Calculated properties

evGW@r2SCAN run on K2HfCl2I4 (C2/m), -1.2% uniaxial strain along [001] finished: calculated lowest direct band-gap energy E_dir = 4.989 eV
WC run on RbNbSe3 (Cmc21), +2% biaxial strain in the (001) plane (remark: doubtful: the gap is so narrow that the bands may be crossed or inverted) finished: calculated lowest direct band-gap energy E_dir = 0.029 eV
CAM-B3LYP+SOC run on chalcopyrite GaLiSe2 finished: calculated lowest direct band-gap energy E_dir = 5.630 eV; vs observed: band gap = 3.3 eV (powder, diffuse reflectance)
PBEsol run on F4PbSr (R-3m, no. 166) finished: calculated lowest direct band-gap energy E_dir = 4.904 eV
HSE06 run on Ag2SiTe3 (Cmc2_1, no. 36) finished: calculated lowest direct band-gap energy E_dir = 1.327 eV
DD-r2SCANH run on LiO4Re (I-4, no. 82) finished: calculated lowest direct band-gap energy E_dir = 8.930 eV
HSE06 run on Cl2HK (C2/c, no. 15) finished: calculated lowest direct band-gap energy E_dir = 6.977 eV
DSH run on GaO4ScZn (R3m, no. 160), lattice parameters set to InGaZnO4 values finished: calculated lowest direct band-gap energy E_dir = 5.378 eV